AlN<sub>3</sub>Sc<sub>2</sub> [No. 71]
functional: PBE
theoretical energy band gap: 0.49 eV

CuGaSSe [No. 9], (010) surface plane, 15.4 Å film
functional: LDA
theoretical energy band gap: 0.82 eV
lab value: bulk CuGaSSe (I-42d): optical gap 1.92 eV (absorption)

SnGe [F-43m]
functional: PBE
theoretical energy band gap: 0.00 eV

AgAu, (11-20) slab, about 7 Å thick
functional: PBE
theoretical energy band gap: 0.00 eV

zinc blende mercury selenide [No. 216], (110) surface plane, 8.7 Å film
functional: HSE06
theoretical energy band gap: 1.31 eV
lab value: bulk HgSe (F-43m): band gap 0.0 eV (zero-gap material)

monoclinic hafnium oxide [No. 14], (010) surface plane, 5.2 Å film
functional: PBE0@PBE
theoretical energy band gap: 4.20 eV
lab value: bulk HfO2 (monoclinic, P21/c): band gap 5.7 eV

Cd2ZnS2Se [Imm2]
functional: HSE06@PBE
theoretical energy band gap: 1.75 eV

GeO<sub>4</sub>Si [No. 109]
functional: HSE06
theoretical energy band gap: 5.09 eV

tungsten phosphide [No. 187]
functional: LDA
theoretical energy band gap: 0.00 eV
lab value: WP (Pnma): band gap 0 eV (a metal, no gap)

cadmium germanium phosphide chalcopyrite
functional: revPBE
theoretical energy band gap: 1.05 eV
lab value: band gap 1.72 eV (chalcopyrite, 298 K, direct)

MoO<sub>4</sub>S<sub>4</sub>W<sub>3</sub> [No. 8]
functional: HSE03
theoretical energy band gap: 1.16 eV

Al<sub>2</sub>C<sub>2</sub>NbTi<sub>3</sub> [No. 156], (11-20) surface plane, 6.1 Å film
functional: r2SCAN
theoretical energy band gap: 0.00 eV

tetragonal SiS2 [I-42d], (110) surface, 5.7 Å film
functional: r2SCAN
theoretical energy band gap: 2.62 eV

C<sub>2</sub>PbSi [No. 160], (11-20) surface plane, 3.4 Å film
functional: PBE
theoretical energy band gap: 0.63 eV

InO<sub>7</sub>ScSi<sub>2</sub> [No. 5]
functional: PBEsol
theoretical energy band gap: 3.30 eV

Bi<sub>2</sub>Sb<sub>4</sub>Se<sub>6</sub>Te<sub>3</sub> [No. 12], atomically thin sheet, 1 layer
functional: PBE0@PBE
theoretical energy band gap: 1.78 eV

nickel monoaluminide, (110) slab, about 8 Å thick, with Ge for the outermost Al
functional: LDA
theoretical energy band gap: 0.00 eV

scotlandite (lead sulfite), (010) surface plane, 10.8 Å film
functional: r2SCAN
theoretical energy band gap: 3.50 eV

BrCaPSr [No. 123]
functional: revPBE+D3
theoretical energy band gap: 0.00 eV

TiRuO4, (010) film, about 13 Å thick ({110} on the underlying tetragonal axes), with S for the outermost O
functional: WC
theoretical energy band gap: 0.00 eV

HfSe2, sheet
functional: HSEsol
theoretical energy band gap: 1.11 eV

Cd<sub>2</sub>MgS<sub>3</sub> [No. 156], (11-20) surface plane, 4.1 Å film
functional: HSE06@PBE
theoretical energy band gap: 3.49 eV

Ge<sub>2</sub>N<sub>2</sub>O [No. 36]
functional: RPBE
theoretical energy band gap: 3.19 eV

D019 Co<sub>3</sub>Mo, (10-10) surface plane, 4.4 Å film
functional: PBE
theoretical energy band gap: 0.00 eV